{"compound": "V2W4O17", "space_group": "P1", "method": "r²SCAN", "magnetic moment per atom [Bohr magnetons per atom]": 0.00}
{"compound": "YPd2Si", "space_group": "Pnma", "method": "r²SCAN", "modulus of rigidity (G) [GPa]": 52, "Young's modulus E [GPa]": 138}
{"compound": "NbOsSi", "space_group": "Pnma", "method": "r²SCAN", "modulus of rigidity (G) [GPa]": 115, "Young's modulus E [GPa]": 301}
{"compound": "orthorhombic Na2CrO4", "method": "revTPSS", "ΔHf [eV/atom]": -1.89, "lab value": "formation enthalpy = -1342.2 kJ/mol (298 K)"}
{"compound": "La4ON(001) surface", "space_group": "P4/nmm", "method": "PET-MAD, on structures that it relaxed and DFT didn't", "remark": "on the LaO side of (001), N next to La, H to La and O", "activation energy for dissociative chemisorption of NH3(g) (ML potential energies and geometries) [eV]": 0.29, "activation energy for NH3* dissociation (ML potential energies and geometries) [eV]": 0.84, "transition-state energy for NH3 dissociation (MLIP energies and geometries) [eV]": 0.29}
{"compound": "LiBa2GaO4", "space_group": "P3221", "method": "r²SCAN", "weighted surface energy of the Wulff shape [J/m2]": 0.67, "percentage of total facet area from the dominant form in the equilibrium morphology [%]": 50, "flatness of the equilibrium crystal habit": 1, "elongation ratio of the Wulff shape": 1.13, "Wulff shape sphericity Ψ": 0.87, "ΔEf (5 nm particle) [eV/atom]": -2.468}
{"compound": "HfCu6Al6", "space_group": "Immm", "method": "r²SCAN", "volumetric mass density [g/cm³]": 6.71, "energy relative to competing phases [meV per atom]": -37, "E_coh [eV/atom]": 4.28, "DOS(EF) [per eV per atom]": 0.30}
{"compound": "CrSi2-type TaGe2", "method": "HSE06", "cell volume per atom [A^3/atom]": 16.0, "lab value": "volume = 15.79 Å³/atom (diffraction)"}
{"compound": "TbIrSe3", "space_group": "Pnma", "method": "the study of doping limits (r2SCAN+rVV10, against HSE06's band edges)", "depth of the n-type pinning level below the bottom of the conduction band [eV]": 0.28, "p-type doping limit above the VBM [eV]": -0.33}
{"compound": "Ca3Al2O6", "space_group": "I4/mmm", "system": "N_O", "method": "the study of a defect (r2SCAN, against HSE06's band edges)", "defect formation enthalpy at mid-gap EF under the growth conditions most favourable to the defect [eV]": 1.82}
{"compound": "ErBiS3", "space_group": "Pnma", "method": "r2SCAN+rVV10", "cell volume per atom [A^3/atom]": 24.4}
{"compound": "CuZn2GaTe4", "space_group": "I-4", "method": "r²SCAN", "cell volume per atom [A^3/atom]": 27.9}
{"compound": "CsRb3V4F12", "space_group": "P63/mmc", "method": "r2SCAN+U", "largest site-resolved magnetic moment [μB]": 2.28, "net magnetization [T]": 0.00, "energy change from FM to the most stable non-FM ordering [meV per magnetic atom]": -46}
{"compound": "kesterite Cu2ZnSiSe4", "method": "PBEsol", "modulus of rigidity (G) [GPa]": 31, "Young's modulus E [GPa]": 81}
{"compound": "TiReB3", "space_group": "Cmcm", "method": "PBEsol", "modulus of rigidity (G) [GPa]": 205, "Young's modulus E [GPa]": 506}
{"compound": "Sr6PbGeO2", "space_group": "Fm-3m", "method": "r²SCAN", "ΔHf [eV/atom]": -1.62}